Calculated properties

formula & space group & system & functional & remark & result & measured \\
\hline
Li$_2$Ag$_4$Te$_3$ (lithium silver telluride) & P2$_1$/c & (20-1) slab & r²SCAN+D4 & perhaps lowered by a distortion & surface formation energy 0.36 J/m² & - \\
half-Heusler TaIrGe(110) & - & - & r²SCAN+rVV10 & - & surface formation energy 2.88 J/m² & - \\
Ba$_2$LaGaO$_5$ (barium lanthanum gallium oxide) & P2$_1$/c & - & r2SCAN & - & heat of formation -2.95 eV atom⁻¹ & - \\
CaNb$_2$CN$_2$ & P6$_3$/mmc & spin-orbit: if heavy & anisotropic Eliashberg theory in r²SCAN & - & superconducting transition temperature from anisotropic Eliashberg theory in r2SCAN, including any correction for spin-orbit coupling 7.7 K & - \\
Ta$_3$Be$_2$AlC (tantalum beryllium aluminum carbide) & Fd-3m & - & r2SCAN & - & bulk modulus B 203 GPa & - \\
CuScS$_2$ (copper scandium sulfide) & P3m1 & - & HISS & - & theoretical E$_g$ (HISS) 2.35 eV; offset of the lowest direct gap above the band gap calculated with HISS 0.85 eV & band gap 2.05 eV (powder, diffuse reflection spectroscopy) \\
SrCa$_3$ZnSi$_7$ (strontium calcium zinc silicide) & P-6m2 & - & r2SCAN & - & heat of formation -0.42 eV atom⁻¹ & - \\
Zr3CuO & Cmcm & (001) surface & r2SCAN & - & workfunction 3.05 eV & - \\
Zr6In2N & Fm-3m & - & Meep, on r²SCAN & - & WGP extinction ratio at 365 nm 24.9 dB; TM transmittance of the wire-grid polarizer at 365 nm 66 % & - \\
Cs$_2$SnI$_2$Cl$_4$ & I4/mmm & - & HSEsol & - & heat of formation -1.44 eV atom⁻¹ & - \\
Hf8O15 & Imm2 & (011) surface & r2SCAN & may be polar & surface formation energy 1.21 J/m² & - \\
LaScTe$_3$ (lanthanum scandium telluride) & Pnma & - & r2SCAN & - & shear elastic modulus 24 GPa; elastic modulus (E) 61 GPa & - \\
GeTe(100) & Pnma & - & r²SCAN+D4 & - & surface formation energy 0.19 J/m² & - \\
CaNiCo$_2$O$_6$ (calcium nickel cobalt oxide) & Cmcm & - & r²SCAN+rVV10 & - & cell volume per atom 10.9 Å³/atom & - \\
CeCuS$_2$ (cerium copper sulfide) & P2$_1$/c & - & HSE06 & - & theoretical E$_g$ 2.09 eV & - \\
Be$_2$Mn$_2$Al$_3$Ir$_5$Se$_{16}$ & P2/m & - & r2SCAN & - & heat of formation -0.67 eV atom⁻¹ & - \\
Bi2O2(TeO3) & C2 & - & r²SCAN+rVV10 & - & heat of formation -1.32 eV atom⁻¹ & - \\
Zn$_3$TiVN$_5$ (zinc titanium vanadium nitride) & P2$_1$ & - & r2SCAN & - & crystal density 5.19 g cm⁻³; energy relative to the most stable decomposition products 0 meV atom⁻¹; E$_{coh}$ 4.55 eV atom⁻¹ & - \\
alpha-LiAlO2 & R-3m & temperature: 300, grain: 20 & r²SCAN+rVV10 & - & lattice contribution to the thermal conductivity at 300 K, maximized over direction (Boltzmann equation, r2SCAN functional) 33.09 W/m-K; isotropic average of the lattice thermal conductivity tensor at 300 K without isotopic disorder (phonon Boltzmann equation, r2SCAN meta-GGA) 27.05 W/m-K; τ$_{4ph}$⁻¹/τ$_{tot}$⁻¹ for heat-carrying modes (r2SCAN-BTE, T = 300 K) 14.2 %; phonon mean free path at 50% cumulative lattice thermal conductivity at 300 K (BTE, r2SCAN) 17.4 nm; phononic thermal conductivity κ$_{ph}$ parallel to the crystallographic a axis at 300 K from the BTE at the r2SCAN level 33.09 W/m-K; κ$_{lat}$,b (300 K, BTE, r2SCAN) 33.09 W/m-K & LiAlO2 (P41212): thermal conductivity 13.5 W/(m K) (300 K, experimental value quoted from Ortiz et al.) \\
InBi3Sb6 & R-3m & - & r²SCAN+rVV10 & - & heat of formation 0.04 eV atom⁻¹ & - \\
Ag$_4$Hf$_3$S$_8$ (silver hafnium sulfide) & P4$_3$32 & - & r2SCAN & - & heat of formation -1.09 eV atom⁻¹ & - \\
Sc$_4$O$_5$ (scandium oxide) & I4/m & spin-orbit: if heavy & isotropic Eliashberg theory in r²SCAN & - & isotropic Eliashberg T$_c$ 2.2 K & - \\
Mg$_6$Pd$_3$Sn intermetallic & P4/mmm & (001) slab & r2SCAN & - & workfunction 4.32 eV & - \\
Sn$_4$TeSe$_3$ & Pm & - & r²SCAN+rVV10 & - & heat of formation -0.41 eV atom⁻¹ & - \\